Benchmark for NaMnBi (P4/nmm)

Lattice constant c. Calculations give 7.313 Å with DFT (PBEsol) and 7.635 Å with r2SCAN meta-GGA. In the lab it is 7.672 Å (powder, 16 K, neutron diffraction) and 7.743 Å (neutron powder diffraction).

Lattice constant a. Calculations give 4.405 Å with DFT (PBEsol) and 4.536 Å with r2SCAN meta-GGA. Measurements give 4.527 Å (powder, 16 K, neutron diffraction) and 4.571 Å (neutron powder diffraction).